First-principles data

Calculations on In3AlGa2As6 (P31m) with PBE+D4 yield an average volume per atom of 25.8 Å^3/atom. With SevenNet-l3i5 (machine-learned potential), we obtain for ZrWN2 (P-6) an average volume per atom of 11.9 Å^3/atom. Calculations on carobbiite (potassium fluoride) with GGA-PBEsol yield an average volume per atom of 18.6 Å^3/atom. Experimentally, KF (Fm-3m) has a volume of 19.11 Å³/atom (diffraction). With GGA-PBE, we obtain for NaAg3Cl4 (P-43m) a frequency of the lowest Γ-point optical mode (negative values denote imaginary frequencies) of 19.00 cm⁻¹ and an average high-frequency dielectric constant of 3.193. Calculations on SrBaHfZrO6 (P4/mmm) with DFT-LDA (remark: doubtful: it includes the strain energy of another functional's geometry) yield a formation energy per atom of -3.67 eV/atom. Calculations on Co2Cu (I4/mmm) with r²SCAN yield a net magnetization of 1.18 μB/atom. With vdW-DF-C09, we obtain for SnMgO2 (P4mm) an average volume per atom of 16.8 Å^3/atom. With GGA-PBE, we obtain for Al4P2AsSb (R3m) a transverse acoustic velocity vT in polycrystalline form of 3.491 km/s and a θD from elastic constants of 402.1 K. Calculations on Pb2NiWO6 (Fm-3m) (+2% uniaxial strain along [001]) with MACE-MPA-0 (machine-learned potential) yield an E_strain of 2.401 meV atom⁻¹ and a longitudinal stress in uniaxial tension (+) or compression (−) of 2.884 GPa. Calculations on La2CuHfS6 (Fm-3m) with r²SCAN (remark: doubtful: it includes the strain energy of another functional's geometry) yield a formation energy per atom of -1.55 eV/atom. With GW (G₀W₀@PBE), we obtain for ordered Sn0.5Si0.5O2 (I-4m2) a calculated energy band gap of 4.06 eV. With MACE-MPA-0 (machine-learned potential), we obtain for Ti3InC (Pm-3m) (using the Sc3InC cell parameters) an isotropic shear modulus μ (Hill approximation) of 36.65 GPa, an aggregate Young's modulus Y (VRH) of 89.57 GPa, an elastic modulus C11 of 88.60 GPa, an elastic modulus C12 of 36.21 GPa, an elastic modulus C44 of 45.90 GPa and a Voigt-Reuss-Hill Poisson ratio ν_VRH of 0.222. Calculations on Ni3Sn4 (C2/m) (+1% biaxial strain in the (001) plane) with AM05 yield a D(E) averaged from about 0.2 eV below to about 0.2 eV above EF of 0.420 states/eV per atom. Calculations on a freestanding sheet of Bi3SbTe6 (uniaxial strain of -1.2% parallel to the shortest primitive vector) with GGA-PBE yield an a of 4.336 Å, a b-axis lattice constant of 7.639 Å, a mean nearest-neighbour (NN) spacing of 3.075 Å, an out-of-plane distance between the outermost atoms of 7.582 Å, a minimum distance from Te to its nearest neighbors of 2.974 Å and a largest Te–ligand distance in the first coordination shell of 3.300 Å. With r²SCAN, we obtain for Ge5Si (P-3m1) (biaxial ε∥ = -2%, (0001) plane) a frequency of the lowest Γ-point optical mode (negative values denote imaginary frequencies) of 41.84 cm⁻¹. Calculations on Rb2PtH6 (Fm-3m) with r²SCAN yield an average volume per atom of 17.1 Å^3/atom.